At the PET-MAD-S 1.6 (machine-learned potential) level, Ge5Si (P3m1) shows a volume of 22.4 Å³/atom. At the PET-OMAD-S (machine-learned potential) level, B2PN (P-4m2) shows a volume of 8.6 Å³/atom. At the PET-MAD-S 1.6 (machine-learned potential) level, zinc-blende GaSb (F-43m) shows a volume of 28.9 Å³/atom. At the PBE level, CsScBr3 (cesium scandium bromide) (Pm-3m) shows a volume of 32.9 Å³/atom. According to PBE, CoNiGeSi (P2_1/m) has a volume of 12.8 Å³/atom. At the LDA level, BiSbTe3 (R3m) shows a volume of 31.5 Å³/atom. At the SevenNet-0 (machine-learned potential) level, Cs2H2SeSO8 (Pc) shows a volume of 18.5 Å³/atom. According to MACE-MPA-0 (machine-learned potential), InGaSbAs (R3m) has a volume of 30.2 Å³/atom. According to PBEsol, AgBiS2 (silver bismuth sulfide) (R-3m) has a volume of 27.9 Å³/atom. As measured, AgBiS2 (P-3m1) has a volume of 22.79 Å³/atom (diffraction). At the optB88-vdW level, Al3InN4 (aluminum indium nitride) (Cmmm) shows a volume of 9.8 Å³/atom. According to PBE, BaCa2NSb (P4/mmm) has a volume of 27.1 Å³/atom. According to SevenNet-l3i5 (machine-learned potential), Lu2HgS4 (lutetium mercury sulfide) (Fd-3m) has a volume of 24.8 Å³/atom. According to SevenNet-l3i5 (machine-learned potential), AlBN2 (P3m1) has a volume of 8.3 Å³/atom. At the LDA level, NaLi3Cl4 (sodium lithium chloride) (Pm-3m) shows a volume of 16.9 Å³/atom. According to PET-MAD-S 1.6 (machine-learned potential), Nb4TaC2N3 (Pm) has a volume of 11.1 Å³/atom. According to PET-OMat-S (machine-learned potential), Y3ErNi4Sb4 (yttrium erbium nickel antimonide) (P-43m) has a volume of 21.3 Å³/atom. According to PET-OMat-S (machine-learned potential), Sn2Si3CGe4 (Imm2) has a volume of 21.9 Å³/atom. At the SCAN level, K2TeO3 (P-3) shows a volume of 19.8 Å³/atom. When it is measured, the volume is 20.11 Å³/atom (diffraction). According to EAM (force field), HfGa2-type TiAl2 has a volume of 16.6 Å³/atom. Experimentally, TiAl2 (Cmmm) has a volume of 16.09 Å³/atom (diffraction). At the PBEsol level, SiGe (R-3m) shows a volume of 21.4 Å³/atom. At the PET-MAD-S 1.6 (machine-learned potential) level, LiZnN (lithium zinc nitride) (F-43m) shows a volume of 9.6 Å³/atom. As measured, it has a volume of 9.67 Å³/atom (diffraction). At the PBE+U level, CaCoSi2O6 (C2/c) shows a volume of 11.3 Å³/atom. As measured, it has a volume of 11.09 Å³/atom (diffraction). According to SevenNet-0 (machine-learned potential), In6P2As2BiSb (C2) has a volume of 31.1 Å³/atom. At the PET-OMat-S (machine-learned potential) level, SrZn2Sb2 (strontium zinc antimonide) (P-3m1) shows a volume of 28.0 Å³/atom. As measured, it has a volume of 27.06 Å³/atom (diffraction).